Calculated properties

With TPSS, we obtain for Ge<sub>3</sub>N<sub>4</sub> (space group I-43d, No. 220) a volume of 12 Å³ per atom. With SevenNet-l3i5 (machine-learned potential), we obtain for barium hafnium zirconium oxide (Ba<sub>2</sub>HfZrO<sub>6</sub>) (space group Fm-3m, No. 225) (-2% biaxial strain parallel to (001)) an energy relative to the unstrained cell of 13.47 meV/atom and a mean in-plane stress, positive in tension of -7.442 GPa. Calculations on CoNiGe2Si2 (space group R-3m) with PBE (remark: doubtful: it includes the strain energy of another functional's geometry) yield a formation energy of -0.3 eV per atom. With PBE, we obtain for rhombohedral In<sub>2</sub>O<sub>3</sub> (-0.5% biaxial strain parallel to (10-10)) a volume of 13 Å³ per atom. When unstrained In2O3 (R-3c) is measured, the volume is 12.61 Å³/atom (diffraction). With AM05, we obtain for Cs<sub>2</sub>PbGeI<sub>6</sub> (space group P4/mmm, No. 123) (6 GPa) a computed band gap of 0.0 eV. Calculations on Sn<sub>2</sub>GePb (space group P3m1, No. 156) (uniaxial strain ε = -1% along [0001]) with PBEsol yield a lattice constant a of 4.507 Å, a lattice constant c of 7.427 Å, a density of 6.574 g/cm³, a mean distance to the nearest neighbour of 2.743 Å, a shortest distance from Pb to its first shell of neighbours of 2.718 Å and a longest distance from Pb to its first shell of neighbours of 2.829 Å. With PET-OMat-S (machine-learned potential), we obtain for ordered Ge<sub>0.5</sub>Sn<sub>2.5</sub>N<sub>4</sub> (space group Pm, No. 6) (shear strain of +4.5% between the [001] and [010] directions) an energy relative to the unstrained cell of 2.475 meV/atom and a shear stress of 1.370 GPa. Calculations on AgNaO (space group P4/nmm) with LDA yield a volume of 14 Å³ per atom. When AgNaO (I-4m2) is measured, the volume is 17.37 Å³/atom (diffraction). With PBEsol, we obtain for Al7P3Sb4 (space group R3m) a hole mass (harmonic mean over directions) of 0.263 m_e. With PBE, we obtain for W3MoFe8 (space group P3m1) (remark: doubtful) a volume of 12 Å³ per atom. Calculations on aluminum antimonide (AlSb) (space group P4/mmm, No. 123) (in the GaSb lattice) with LDA yield a density of states within about 0.2 eV of the Fermi level of 0.505 states/eV per atom. Calculations on In2PAs (space group P-4m2) with GFN1-xTB (tight binding) yield a bulk modulus of 60 GPa. Calculations on CuAlTi2O6 (space group R3) (+2.4% biaxial strain in the (0001) plane, other dimensions held) with PBEsol (remark: doubtful) yield a mean electronic relative permittivity of 8.731 and a long-wavelength refractive index (mean over directions) of 2.955. Calculations on a two-dimensional structure of tin platinum selenide (SnPtSe<sub>4</sub>) with PET-MAD-S 1.6 (machine-learned potential) yield a formation energy of -0.4 eV per atom. Calculations on hcp Pd (space group P63/mmc) (-2% biaxial strain in the (10-10) plane) with PBE yield a density of states within about 0.2 eV of the Fermi level of 2.393 states/eV per atom, an energy relative to the unstrained cell of 6.908 meV/atom and a mean in-plane stress, positive in tension of -3.571 GPa. With PET-OMat-S (machine-learned potential), we obtain for ordered InSb<sub>0.5</sub>As<sub>0.5</sub> (space group Cm, No. 8) (R3m ordered phase) a volume of 33 Å³ per atom. Calculations on rubidium copper selenide (Rb<sub>5</sub>CuSe<sub>3</sub>) (space group P-62m, No. 189) (+1% biaxial strain parallel to (11-20)) with PBE (remark: doubtful) yield a hole mass (harmonic mean over directions) of 2.788 m_e. With rev-vdW-DF2, we obtain for Mo₃ReS₈ (space group Imm2, no. 44) a formation energy of -0.9 eV per atom. With PBE, we obtain for ordered In<sub>0.8</sub>Ga<sub>0.2</sub>P (space group Imm2, No. 44) (uniaxial strain ε = -1.5% along [001]) a hole mass (harmonic mean over directions) of 0.110 m_e, an energy relative to the unstrained cell of 0.812 meV/atom and a uniaxial stress, positive in tension of -0.897 GPa. With PBE, we obtain for strontium palladium arsenide (SrPd<sub>2</sub>As<sub>2</sub>) (space group I4/mmm, No. 139) a density of 7.324 g/cm³, a mean distance to the nearest neighbour of 2.735 Å, a lattice constant a of 4.440 Å, a lattice constant c of 10.36 Å and a mean distance from the Sr site to its 16 nearest neighbours of 3.403 Å. In experiments on it, a = 4.376, c = 10.167 Å (ThCr2Si2-type, collapsed tetragonal, powder XRD). Calculations on a two-dimensional structure of ZrSeTe with LDA yield a work function of 5.1 eV. Calculations on ordered CdS<sub>0.5</sub>Se<sub>0.5</sub> (space group R-3m, No. 166) with PBE yield a volume of 22 Å³ per atom. Calculations on bcc Cr with r²SCAN yield a bulk modulus of 287 GPa. When Cr (Im-3m) is measured, the bulk modulus is 152.3 GPa (bcc, 298 K, derived from single-crystal elastic constants). With PBE, we obtain for yttrium telluride (YTe) (space group P-6m2, No. 187) a volume of 29 Å³ per atom. In the lab, YTe (Fm-3m) shows a volume of 28.57 Å³/atom (diffraction). Calculations on a two-dimensional structure of WSSe (-1% equibiaxial in-plane strain) with PBE (remark: doubtful) yield an electron affinity of 3.3 eV. With SCAN, we obtain for HfSnGe<sub>2</sub>O<sub>8</sub> (space group Cmmm, No. 65) a mean electron effective mass of 0.30 electron masses. With WC, we obtain for sodium cadmium telluride (Na<sub>2</sub>Cd<sub>3</sub>Te<sub>4</sub>) (space group P-43m, No. 215) a volume of 34 Å³ per atom. Calculations on NaLiS2 (space group P3m1) (-0.75% biaxial strain in the (0001) plane) with PET-OMat-S (machine-learned potential) yield a volume of 19 Å³ per atom. With PBEsol, we obtain for magnesium zinc oxide (MgZn<sub>6</sub>O<sub>7</sub>) (space group R3m, No. 160) a computed band gap of 0.8 eV. With MACE-MPA-0 (machine-learned potential), we obtain for barium hafnium tin oxide (Ba<sub>3</sub>Hf<sub>2</sub>SnO<sub>9</sub>) (space group P-3m1, No. 164) a lowest optical phonon at the zone centre (negative if imaginary) of 87.64 cm⁻¹. With PBEsol, we obtain for hafnium vanadium oxide (HfVO<sub>4</sub>) (space group Pc, No. 7) (-1% biaxial strain parallel to (001)) a volume of 10 Å³ per atom. With LAK, we obtain for MoWO6 (space group P4mm) (+3% uniaxial strain along [100], other dimensions held) a computed band gap of 0.6 eV.